With PET-OMAD-S (machine-learned potential), we obtain for LiNbS<sub>3</sub> (space group #161) (at 16 GPa) a V/N of 15.2 Å³ per atom. Calculations on TaMo2 (space group Fmmm) with GGA-PBEsol yield a density of states within about 0.2 eV of the Fermi energy of 0.502 states/eV per atom and an avg. Fermi velocity v<sub>F</sub> of 7.811 10⁵ m/s. With GGA-PBE, we obtain for Hf<sub>4</sub>TiC<sub>2</sub>N<sub>3</sub> (space group #160) (remark: doubtful: it includes the strain energy of another functional's geometry) a formation energy per atom of -1.57 eV/atom. When unstrained NaInS2 (R-3m) is measured, the volume is 20.76 Å³/atom (diffraction). With LDA, we obtain for NaInS<sub>2</sub> (space group #166) (+1.2% biaxial strain in the (0001) plane) a V/N of 20.5 Å³ per atom. Calculations on a sheet of C (+0.5% uniaxial strain in its plane, at right angles to a shortest lattice vector) with rSCAN yield a work function of 4.34 eV. Calculations on Co<sub>6</sub>TiSiGe<sub>5</sub> (space group #183) with PET-OMat-S (machine-learned potential) yield a V/N of 12.8 Å³ per atom. As measured, WSSe (P3m1) has a highest zone-centre phonon of 422 cm⁻¹ (film, 1 layer, 10 K, Raman). Calculations on WSSe (space group P-3m1) with PBE+D3(BJ) (remark: without LO-TO splitting) yield a highest phonon wavenumber at q = 0 (without LO–TO splitting) of 422 cm^-1. Calculations on CuNi (space group #166) (on the lattice of PdNi) with revTPSS yield a magnetic moment of 0.10 μ_B/atom. With TPSS, we obtain for CsCl-type ScRu (at 8 GPa) a density of states within about 0.2 eV of the Fermi energy of 0.810 states/eV per atom and an avg. Fermi velocity v<sub>F</sub> of 5.668 10⁵ m/s. Measurements on AuGa2 (Fm-3m) find a Debye temperature of 140 K (from 197Au recoil-free fraction, Mössbauer recoil-free fraction). With PET-MAD-S 1.6 (machine-learned potential), we obtain for AuGa<sub>2</sub> (space group #225) a polycrystalline P-wave velocity of 3.382 km/s, a v<sub>t</sub> (polycrystal) of 1.383 km/s and a Debye temperature from elastic wave velocities of 175.2 K. With GGA-PBEsol, we obtain for CSi3 (space group P-4m2) (remark: without LO-TO splitting) a highest phonon wavenumber at q = 0 (without LO–TO splitting) of 625 cm^-1. Calculations on SnSi<sub>3</sub>CGe<sub>3</sub> (space group #8) with GGA-PBEsol yield a distance from silicon to the closest atom in its first coordination shell of 1.901 Å and a longest Si bond length in the first coordination shell of 2.586 Å. With GGA-PBEsol, we obtain for CuCdGaO<sub>3</sub> (space group #156) (remark: doubtful: the average over energy may be far from the value at the Fermi level itself, and can even change the other way) a density of states within about 0.2 eV of the Fermi energy of 0.548 states/eV per atom. With SevenNet-0 (machine-learned potential), we obtain for GaAl2BBi4 (space group P3m1) a V/N of 29.9 Å³ per atom. Calculations on Co4AgCu3 (space group I4/mmm) (+1.6% uniaxial strain along [001]) with revPBE yield a magnetic moment of 0.87 μ_B/atom. With PBEsol+SOC, we obtain for Ta (space group Im-3m) (+1.5% biaxial strain in the (110) plane) a density of states within about 0.2 eV of the Fermi energy of 1.452 states/eV per atom and an avg. Fermi velocity v<sub>F</sub> of 5.556 10⁵ m/s. Calculations on WMoSe<sub>4</sub> (space group #187) with LDA yield a direction-averaged hole mass m<sub>h</sub> (harmonic mean) of 0.891 m_0. With PET-OMat-S (machine-learned potential), we obtain for Sn<sub>2</sub>SeTe (space group #123) (at 1.5 GPa) a V/N of 29.5 Å³ per atom. With SevenNet-l3i5 (machine-learned potential), we obtain for CaMg2Sb2 (space group P-3m1) a min. optical phonon freq. at Γ (imag. as negative) of 64.82 cm^-1. Experimentally, unstrained LaSb (Fm-3m) has a volume of 34.35 Å³/atom (diffraction). Calculations on B1 lanthanum antimonide (+1% biaxial strain in the (001) plane) with revPBE+D3(BJ)-ATM yield a V/N of 34.2 Å³ per atom. With PET-MAD-S 1.6 (machine-learned potential), we obtain for YZr (space group #187) a min. optical phonon freq. at Γ (imag. as negative) of 94.71 cm^-1. As measured, unstrained AlSb (zincblende, F-43m) has a band gap of 1.65 eV. With r2SCAN+D3(BJ)+SOC, we obtain for aluminum antimonide (AlSb) (space group #63) (+3% uniaxial strain along [010], other dimensions held) a theoretical band gap of 0.00 eV. Calculations on PbSi7C4Ge4 (space group P3m1) with revTPSS yield a density of states within about 0.4 eV of the Fermi energy of 0.156 states/eV per atom. With GGA-PBEsol, we obtain for TiSiN<sub>2</sub>O (space group #9) (+1% uniaxial strain along [001]) (remark: without LO-TO splitting) a highest phonon wavenumber at q = 0 (without LO–TO splitting) of 947 cm^-1.